With DFT-PBEsol, we obtain for ordered In$_{0.5}$Sc$_{0.5}$N (space group No. 156) a theoretical band-gap energy of 1.44 eV.
Calculations on Ti$_{4}$S$_{2}$Se$_{3}$Te$_{3}$ (space group No. 156) with DFT-r2SCAN (remark: doubtful: so small a gap may close between the k-points) yield a theoretical band-gap energy of 0.03 eV.
Calculations on ZnGeN2 (space group P3m1) with PBE0 yield a theoretical band-gap energy of 1.05 eV. As measured, ZnGeN2 (beta-NaFeO2-type orthorhombic, Pna21) has a band gap of 3.4 eV (powder, UV-vis diffuse reflectance).
Calculations on AgSb$_{2}$AlSe$_{5}$ (space group No. 156) with HSEsol yield a theoretical band-gap energy of 0.00 eV.
With DFT-HSE06, we obtain for TiSn3S8 (space group R-3m) (+2% uniaxial strain along [11-20]) a theoretical band-gap energy of 1.23 eV.
With HSE06@PBE, we obtain for K2Na3Ag3Se4 (space group Cm) a theoretical band-gap energy of 1.76 eV.
Calculations on Sr$_{2}$HfZrO$_{6}$ (space group No. 124) with PBE0 yield a theoretical band-gap energy of 6.20 eV.
With HSE06@PBE, we obtain for LiInBr2 (space group P4/mmm) a theoretical band-gap energy of 1.71 eV.